[DFT-PBE] NaKCl2 in R-3m, at the lattice parameters of NaAgCl2: mean distance to the nearest neighbour = 2.776 Å, mean distance from the K site to its 6 nearest neighbours = 2.943 Å
[DFT-PBEsol] cubic silicon nitride (remark: doubtful): hole mass (harmonic mean over directions) = 0.781 m_e
[DFT-PBEsol] lanthanum lutetium oxide in P-3m1 (remark: without LO-TO splitting): highest zone-center phonon frequency = 538 cm⁻¹
[optB88-vdW] germanium disulfide in Pa-3: volume = 19.0 Å³ per atom [experiment: GeS2 (I-42d): volume = 22.88 Å³/atom (diffraction)]
[PET-OMat-S (machine-learned potential)] Pb3S2Te in I4/mmm: formation energy = -0.45 eV per atom
[SevenNet-0+D3(BJ) (machine-learned potential)] La2LuTaO7 in Cmmm: volume = 14.4 Å³ per atom
[GW (G₀W₀@LDA)] Na3Cl2I in P-3m1, +1.6% (0001) biaxial strain: calculated smallest direct gap = 5.120 eV
[DFT-PBE] Ta3FeAl2C in Fd-3m: formation energy = -0.54 eV per atom
[DFT-PBE] Sr2Ag2AsPb in P-6m2: density = 6.499 g/cm³, mean distance to the nearest neighbour = 2.951 Å, lattice constant a = 4.708 Å, lattice constant c = 8.960 Å, mean distance from the Pb site to its 3 nearest neighbours = 2.718 Å
[PET-OMat-S (machine-learned potential)] In2Ni3Sn2 in C2/m (remark: doubtful: it relaxed to a cell whose proportions differ from the given one's by over 8%): volume = 18.5 Å³ per atom
[GW (G₀W₀@PBE)] zinc silicon nitride in R3m, uniaxially strained by -2.25% along [11-20]: calculated band gap = 1.96 eV
[r2SCAN+rVV10] titanium orthosilicate in C2221 (remark: doubtful): mean electron effective mass = 7.18 electron masses
[PBE+D3(BJ)] Sb4Al2P3As3 in P3m1, at 4 GPa: lattice constant a = 3.767 Å, lattice constant c = 24.14 Å, density = 4.806 g/cm³, mean distance to the nearest neighbour = 2.496 Å, shortest distance from Sb to its first shell of neighbours = 2.587 Å, longest distance from Sb to its first shell of neighbours = 2.674 Å
[r2SCAN+rVV10] scheelite-type yttrium orthovanadate (remark: doubtful: it includes the strain energy of another functional's geometry): formation energy = -3.34 eV per atom
[DFT-PBE] Ho4Mn7Sn6 in Im-3m: lattice constant a = 8.837 Å
[DFT-PBEsol] CdZnSi2O6 in R3: formation energy = -2.18 eV per atom